At the r2SCAN level, Co4 Ge4 Zr3 (space group Immm) (biaxially strained by -2.4% in the (001) plane) shows a calculated band gap of 0.00 eV.
At the optB88-vdW level, Ga1 Hf2 Si3 (space group R3̄m) shows a ΔEf of -0.01 eV/atom.
According to PET-OMAD-S (machine-learned potential), Ag3 Ba1 Si1 (space group I4mm) (remark: without LO-TO splitting) has a highest optical phonon frequency at Γ of 271 cm^-1.
At the r2SCAN+D3(BJ) level, Al2 N1 P1 (space group Pmc2₁) shows a ΔEf of -1.02 eV/atom.
At the HSE12 level, Zr6AgIn (space group Pm-3) shows a νH of 0.237, a longitudinal acoustic velocity (polycrystalline average) of 4.940 km s⁻¹, a polycrystalline shear wave velocity of 2.900 km s⁻¹ and a θD from the mean sound velocity of 342.1 K.
At the DD-RSH-CAM level, Ag2 Ba1 Ca1 F2 Te2 (space group P4mm) (pressure: 2 GPa) shows a calculated Eg (direct) of 2.785 eV.
According to optB88-vdW, As1 Bi2 Mg4 O12 P1 (space group Amm2) (pressure: 1.5 GPa) has a calculated band gap of 3.72 eV.
At the evGW0@r2SCAN level, Hg1 Sc2 Se2 Te2 (space group C2) (keeping the HgGa₂Se₂Te₂ lattice) shows a calculated band gap of 2.16 eV.
According to optB88-vdW, P1 Ti3 (space group Pm3̄n) has a V/N of 14.8 Å³/atom.
At the r2SCAN+SOC level, Bi2 Mg1 O6 (space group P4₂/mnm) (biaxially strained by -1% in the (001) plane) shows a V/N of 12.6 Å³/atom.
According to PET-OMat-S (machine-learned potential), C1 In1 N1 Si1 (space group P3m1) has a V/N of 12.9 Å³/atom.
According to rVV10, Ag1 Au1 S1 (space group P2₁/m) (biaxially strained by -2% in the (100) plane) has an energy difference ΔE with respect to the unstrained lattice of 4.083 meV atom⁻¹ and an average in-plane stress (tensile positive) of -1.464 GPa.
At the AM05 level, F3 Na3 O3 W1 (space group R3) (+1.2% axial strain in the [0001] direction) shows a calculated Eg (direct) of 4.609 eV.
At the PBEsol level, rutile VO₂ (keeping the CrO₂ lattice) shows a magnetic moment of 0.33 μB per atom.
According to PBEsol, Y3AuAl3Ge2 (space group P-62m) has a C33 of 175.3 GPa, a C44 of 74.21 GPa, a νH of 0.277, a longitudinal acoustic velocity (polycrystalline average) of 4.902 km s⁻¹, a polycrystalline shear wave velocity of 2.724 km s⁻¹ and a θD from the mean sound velocity of 334.0 K.
According to HSE06, Ge2 Ni1 (space group Pnnm) (remark: without LO-TO splitting) has a highest optical phonon frequency at Γ of 277 cm^-1.
At the rVV10 level, Hf2 Re1 S3 Te3 (space group P3m1) shows a C33 of 42.82 GPa, a C44 of 9.52 GPa and a νH of 0.271.
At the MACE-MPA-0 (machine-learned potential) level, Nb1 O4 Sc1 (space group C2/m) (biaxially strained by +0.8% in the (001) plane) shows a minimum optical phonon frequency ω_min at the Γ point (imaginary modes negative) of 70.59 cm^-1.
At the HSE06 level, Ba1 S3 (space group P4̄2₁m) (biaxially strained by +1.5% in the (001) plane) shows a V/N of 25.6 Å³/atom. Experimentally, unstrained Ba1 S3 (P21212) has a volume of 24.16 Å³/atom (diffraction).
At the SevenNet-0 (machine-learned potential) level, Ti4WCo5 (space group P4/mmm) shows a minimum optical phonon frequency ω_min at the Γ point (imaginary modes negative) of 41.24 cm^-1.
At the r2SCAN level, Cd1 Cu1 Hf1 (space group P4/nmm) shows a ΔEf of 0.15 eV/atom.
At the PBE0 level, Li4Al4Si3Ge (space group P-43m) shows a calculated band gap of 0.92 eV.
According to HSE06, Al2 Hf1 V1 (space group P4/mmm) has a V/N of 16.3 Å³/atom.
According to r2SCAN, Al4 Fe1 Ir6 Mn1 (space group C2/m) has a magnetic moment of 0.75 μB per atom.